NiBr3 [R-3, no. 148] by r2SCAN+U+rVV10 -> magnetisation 0.12 T, spin polarisation at Fermi level 100 %
Rh2VO6 [P321] by r²SCAN -> magnetisation 0.13 T, spin polarisation at Fermi level -97 %
ScZr2Co9 [R-3m, no. 166] by r²SCAN -> magnetisation 0.84 T, spin polarisation at Fermi level -49 %
Ti3Nb3Au [P-1, no. 2] by r²SCAN -> magnetisation 0.060 T, spin polarisation at Fermi level 8 %
CoGaRhS4 [P4_122, no. 91] by r²SCAN -> magnetisation 0.098 T, spin polarisation at Fermi level 100 %
CePt2Sn2 [P4/nmm] by r²SCAN -> magnetisation 0.12 T, spin polarisation at Fermi level 8 %
W8Mn [I4/mmm, no. 139] by r²SCAN -> magnetisation 0.19 T, spin polarisation at Fermi level 32 %
ZrV2Mn3 [P4/mmm, no. 123] by r²SCAN -> magnetisation 0.44 T, spin polarisation at Fermi level 6 %
CoPd5As [P4/mmm, no. 123] by r²SCAN -> magnetisation 0.31 T, spin polarisation at Fermi level 7 %
Sc2Mn4Si3C3 [C2/c, no. 15] by r²SCAN -> magnetisation 0.002 T, spin polarisation at Fermi level -9 %
Gd3YV4O16 [C222, no. 21] by r²SCAN -> magnetisation 0.25 T
Gd3Co3Ga [Cmcm, no. 63] by r²SCAN -> magnetisation 1.59 T, spin polarisation at Fermi level 8 %
C12H22CoO6 [P-1, no. 2] by r2SCAN+rVV10 -> magnetisation 0.10 T
Tl2CrPaS4 [P2/m, no. 10] by r²SCAN -> magnetisation 0.30 T, spin polarisation at Fermi level 84 %
TiMoNi14 [P4/mmm] by r²SCAN -> magnetisation 0.33 T, spin polarisation at Fermi level -82 %
Fe3NiRh4 [Pmmm, no. 47] by r²SCAN -> magnetisation 1.67 T, spin polarisation at Fermi level -73 %
CePd2Zn3 [P6/mmm, no. 191] by r²SCAN -> magnetisation 0.15 T, spin polarisation at Fermi level 20 %
UCuP2 [I4/mmm] by r²SCAN -> magnetisation 0.39 T, spin polarisation at Fermi level 74 % [lab value: saturation moment per atom = 0.245 μB (single crystal, magnetisation)]
Fe4Co [I4/m] by r²SCAN -> magnetisation 2.51 T, spin polarisation at Fermi level -47 %
TiV6Mo5 [Cmmm, no. 65] by r²SCAN -> magnetisation 0.11 T, spin polarisation at Fermi level -11 %
FrAmW2O8 [P-1, no. 2] by r2SCAN+U -> magnetisation 0.40 T
Co7B3 [P63mc] by r²SCAN -> magnetisation 1.24 T, spin polarisation at Fermi level -46 %
Ra2NpO2(PO4)2 [C2/m, no. 12] by r²SCAN -> magnetisation 0.047 T
La5Al2Se2 [Cmce] by r2SCAN+rVV10 -> magnetisation 0.037 T, spin polarisation at Fermi level -7 %
RaIrF6 [R-3] by r²SCAN -> magnetisation 0.096 T
Ag2PbInF8 [P-1, no. 2] by r²SCAN -> magnetisation 0.067 T
Sc11Mg13 [Cmmm, no. 65] by r²SCAN -> magnetisation 0.012 T, spin polarisation at Fermi level 0.0 %
NaPu2F8 [P-1, no. 2] by r²SCAN -> magnetisation 0.69 T, spin polarisation at Fermi level 100 %
Ti2VFe3 [P4/mmm] by r²SCAN -> magnetisation 0.27 T, spin polarisation at Fermi level 4 %
Ti2Ni3Rh3 [Pmmm] by r²SCAN -> magnetisation 0.21 T, spin polarisation at Fermi level -24 %
Ni5RuRh6 [Cmmm, no. 65] by r²SCAN -> magnetisation 0.62 T, spin polarisation at Fermi level -30 %
Zr11Co4Zn9 [Cmmm, no. 65] by r²SCAN -> magnetisation 0.070 T, spin polarisation at Fermi level 6 %